Simulation summary

Compound	Space group	Case	Functional	Remark	Volume [Å³/atom]	lab value
Au₂CaIn₂Mg	P-3m1	-	r2SCAN	-	22.4	-
MnS₄SnTl₂	I-42m	-	PBEsol	-	23.9	-
FePb₂	P4₂/mnm	-	HSE06	not the ground state	27.9	-
MoNb₄Ta₂W₅	Cm	-	SevenNet-l3i5 (machine-learned potential)	-	17.1	-
C₃VZr₂	P4/mmm	-	r²SCAN+SOC	-	11.8	-
quaternary Heusler CoFeSiV	-	-	PBEsol	-	10.9	-
molybdenum diphosphide	C2/m	(001) in-plane biaxial strain of -3%	r2SCAN	-	14.0	-
F₂Sr₂Te₂Zn	P-4m2	-	LDA	-	22.2	-
calcium orthostannate	Cmce	-	r2SCAN	-	13.5	Ca2SnO4 (Pbam): volume = 13.02 Å³/atom (diffraction)
GaMgZr₂	P4/mmm	-	PET-MAD-S 1.6 (machine-learned potential)	-	20.0	-
N₆RuTa₃V₂	P-6	-	r2SCAN	-	10.6	-
HfMoGe4	C2/m	-	r2SCAN	-	16.4	-
At₄CdZn	P222₁	-	PBEsol	-	41.1	-
BaGa₂Te₄	P4/nbm	-	r2SCAN	-	35.8	-
Ba₄PPd	P2/m	-	r²SCAN+SOC	-	49.3	-
beryllium acetylide	P4₂/mnm	-	rev-vdW-DF2	-	9.5	-